DFT results

TlNd (I4₁/amd); PBE; volume 30 Å³/atom; vs experiment: TlNd (Pm-3m): volume = 28.49 Å³/atom (diffraction)